Simulation summary

crystal & symmetry & system & experiment & theory & remark & result \\
\hline
Hf3PtN & Cmcm & - & - & r2SCAN & - & elongation of the Wulff polyhedron 1.08; equilibrium crystal shape (ECS) flatness 1.03; Wulff area ratio A_{hkl}/A_total for the dominant form 34.9 %; average surface energy of the equilibrium crystal shape 2.14 J m-2; energy of formation of a 5 nm nanocrystal -1.086 eV/atom; particle sphericity from the Wulff construction 0.94 \\
CaCu6In6 & Immm & - & - & r2SCAN & - & formation enthalpy -0.16 eV/atom \\
ordered Cd0.25Zn0.75Te & P-43m & interstitial fluorine atom & - & r2SCAN+rVV10 & may include the filling of a band & binding energy of an extra fluorine atom to the host lattice 1.96 eV \\
Cu8PdB8C31N32 & P1 & - & - & r2SCAN & the magnetic order is undecided & magnetic moment per atom 0.03 μB/atom \\
NbOsGe & F-43m & - & - & r2SCAN & - & crystallographic density D_x 10.92 g cm⁻³; formation energy with respect to competing phases 119 meV/atom; cohesive energy 6.30 eV/atom; total density of states (TDOS) at E_F 1.05 per eV per atom \\
orthorhombic perovskite strontium hafnate & Pnma & NSP calculation & SrHfO3 (Pnma): band gap 6.1 eV (film, spectroscopic ellipsometry) & r2SCAN & - & calculated electronic band gap 4.78 eV \\
B2 yttrium antimonide & - & - & YSb (Fm-3m): cohesive energy 911 kJ/mol (heats of formation); YSb (cubic, Fm-3m): density 5.97 g/cm³ & r2SCAN+rVV10 & - & crystallographic density D_x 6.45 g cm⁻³; formation energy with respect to competing phases 438 meV/atom; cohesive energy 4.54 eV/atom; total density of states (TDOS) at E_F 0.52 per eV per atom \\
Sc5Sb4Se & I4/m & - & - & r2SCAN+rVV10 & - & compression modulus 75 GPa \\
MoCoP & Pnma & (013) face & - & r2SCAN & - & γ_surf 2.36 J m-2 \\
AgMg2GaS4 & Pmn21 & - & - & r2SCAN+rVV10 & - & magnetic moment per atom 0.00 μB/atom \\
Mo2As3 & C2/m & - & - & r2SCAN & - & compression modulus 124 GPa \\
L12 TiAl3 & Pm-3m & interstitial N & - & r2SCAN & - & binding energy of an extra nitrogen atom to the host lattice 0.49 eV; effective volume of one added nitrogen atom 4.9 Å3; N-induced change in net cell magnetic moment (one atom added) 0.00 μB \\
CrTeCl & P3m1 & - & - & r2SCAN+rVV10 & the magnetic order is undecided & magnetic moment per atom 1.00 μB/atom \\
zircon-type scandium phosphate & - & - & - & the study of doping limits (r2SCAN, against HSE06's band edges) & - & upper limit of the Fermi level under n-type doping, measured down from the CBM 1.04 eV; p-type pinning energy relative to the VBM 0.82 eV; min(n-type doping limit below CBM, p-type doping limit above VBM) 0.82 eV \\
Th2C & R-3m & (10-17) surface & - & r2SCAN+rVV10 & - & WF 2.92 eV \\
wurtzite cadmium oxide & - & - & - & r2SCAN & - & modulus of elasticity in shear 15.3 GPa; Young's modulus 43.7 GPa \\
Mo24IrSi7 & Im-3 & - & - & r2SCAN & - & compression modulus 269 GPa \\
KInO2 & R-3m & - & - & r2SCAN & - & compression modulus 101 GPa \\
MoRu4Al3 & I4/mmm & - & - & r2SCAN & - & modulus of elasticity in shear 127 GPa; Young's modulus 325 GPa \\
Bi8NiAl7(BO3)16 & C2 & - & - & r2SCAN & the magnetic order is undecided & maximum local magnetic moment 1.93 μB; saturation magnetisation μ_0M_s 0.03 T; energy by which FM order is favored over the best competing order 0.0 meV per magnetic atom \\
Sr2Bi2Te5 & P-3m1 & - & - & r2SCAN & - & compression modulus 24 GPa \\
MgAl2S4 & P-3m1 & (0001) surface & - & r2SCAN+rVV10 & - & ionization potential 5.61 eV \\
La4Co3O9 & Pnma & - & - & HSE06 & - & calculated direct band gap 3.11 eV \\
Sc2InN & P63/mmc & - & - & r2SCAN & - & modulus of elasticity in shear 75 GPa; Young's modulus 184 GPa \\
Zr5Ti7O24 & Pc & Sb on Zr's site & - & the study of a defect in HSE06 (with r2SCAN's lattice and size correction) & - & HSE06 donor charge transition level below the conduction band minimum 1.67 eV; acceptor transition level of the defect above the valence band maximum (HSE06) 3.20 eV; deepest defect transition level measured from the nearer of the VBM and CBM (HSE06) 1.67 eV \\
Pd5Cu3 & Cmmm & - & - & r2SCAN+rVV10 & - & magnetic moment per atom 0.00 μB/atom \\
Ra4In6O13 & Iba2 & - & - & HSE06 & - & formation enthalpy -1.90 eV/atom \\
murdochite-type Ni6MnO8 & Fm-3m & (100) face, on: cation, u: Mn 4 & - & r2SCAN+U with 4 eV on Mn & with the H2O split & ΔE_ads(H2O) at a metal/metalloid cation site -0.76 eV; adsorption energy difference (H2O minus NH3) at a metal or metalloid cation site 0.20 eV \\
NaPbBi2 & Cmm2 & - & - & r2SCAN & - & mean energy for a set of vacant lattice sites 0.37 eV \\
B33 HfPt & Cmcm & (131) surface & - & r2SCAN & - & γ_surf 1.99 J m-2 \\
Ba6Ca2Ru3TaO18 & P3m1 & - & - & r2SCAN & - & formation enthalpy -2.61 eV/atom \\
ordered Mg0.5Hg0.5S & P-4m2 & (001) face & - & band alignment in G0W0 (on r2SCAN's bands) & - & G0W0 ionization potential 7.12 eV; electron affinity χ of the lowest-energy surface from G_0W_0 4.67 eV \\